{"formula": "Ni4GeSi3", "sg": "Pm", "case": "+1.5% biaxial strain in the (001) plane", "xc": "PET-OMat-S (machine-learned potential)", "V/N [Å³ per atom]": 12.7}
{"formula": "NiCu", "sg": "P-6m2", "xc": "GGA-PBEsol", "remark": "doubtful", "average DOS within approximately ±0.2 eV of the Fermi level [states/eV per atom]": 0.833}
{"formula": "Ag3CuIn2Sn2", "sg": "Pm", "case": "+2.4% biaxial strain in the (100) plane", "xc": "GGA-PBEsol", "average DOS within approximately ±0.2 eV of the Fermi level [states/eV per atom]": 0.384}
{"formula": "SnGe3O8", "sg": "C2/m", "case": "+0.5% biaxial strain in the (001) plane", "xc": "GGA-PBE", "longest O bond length in the first coordination shell [angstrom]": 2.080, "(001) out-of-plane strain [%]": -0.561}
{"formula": "AgIn2", "sg": "Fm-3m", "xc": "GGA-PBEsol", "average DOS within approximately ±0.2 eV of the Fermi level [states/eV per atom]": 0.357, "average band velocity magnitude at E_F [10⁵ m/s]": 12.57}
{"formula": "HgCdC2O6", "sg": "R-3", "xc": "MACE-MPA-0 (machine-learned potential)", "formation energy [eV/atom]": -1.31}
{"formula": "SnGe10Si", "sg": "Pm", "case": "+2.25% shear strain between [001] and [010]", "xc": "DFT-LDA", "average DOS within approximately ±0.4 eV of the Fermi level [states/eV per atom]": 0.059, "ΔE vs. the undeformed cell [meV per atom]": 1.539, "τ [GPa]": 0.959}
{"formula": "Ag3BiSe3", "sg": "R3c", "xc": "GGA-PBE", "formation energy [eV/atom]": -0.16}
{"formula": "CeLaTe6", "case": "atomically thin sheet, +0.5% biaxial strain in its plane", "xc": "r²SCAN", "remark": "doubtful", "magnetic moment per atom [Bohr magnetons per atom]": 0.10}
{"formula": "Zn6S5Se", "sg": "P3m1", "case": "-1.5% biaxial strain in the (0001) plane", "xc": "GGA-PBEsol", "calculated minimum direct energy gap [eV]": 1.515}
{"formula": "HgMnTe2", "sg": "R3m", "case": "on the lattice of CdMnTe2", "xc": "GGA-PBEsol", "remark": "doubtful", "average DOS within approximately ±0.2 eV of the Fermi level [states/eV per atom]": 0.094, "spin polarization near the Fermi level [%]": -6.38}
{"formula": "MnFeAs", "sg": "P4/nmm", "xc": "GGA-PBE", "average DOS within approximately ±0.4 eV of the Fermi level [states/eV per atom]": 0.753, "maximum spin magnetic moment on a single atom [μ_B]": 3.200, "measured": "ordered moment = 3.6 μB (for Mn, neutron diffraction)"}
{"formula": "NiS", "sg": "P4/nmm", "xc": "DFT-LDA", "V/N [Å³ per atom]": 15.0, "measured": "NiS (R3m): volume = 14.02 Å³/atom (diffraction)"}
{"formula": "cubic PbTiO3", "case": "started as Pmmm", "xc": "SCAN", "shear sound speed (polycrystalline) [km/s]": 3.668, "Debye characteristic temperature from elastic data [K]": 530.0, "measured": "PbTiO3 (P4mm): Debye temperature = 337 K (polycrystal, calorimetric, specific heat)"}
{"formula": "TaW6", "sg": "I4/mmm", "case": "+1.5% biaxial strain in the (001) plane", "xc": "WC", "average DOS within approximately ±0.2 eV of the Fermi level [states/eV per atom]": 0.364}
{"formula": "TlSe-type TlInS2", "sg": "I4/mcm", "case": "+4.5% shear strain between [001] and [100]", "xc": "HSE06@PBE", "calculated minimum direct energy gap [eV]": 1.435, "measured": "unstrained TlInS2 (monoclinic layered, C2/c): smallest direct gap = 2.28 eV (300 K, optical measurements)"}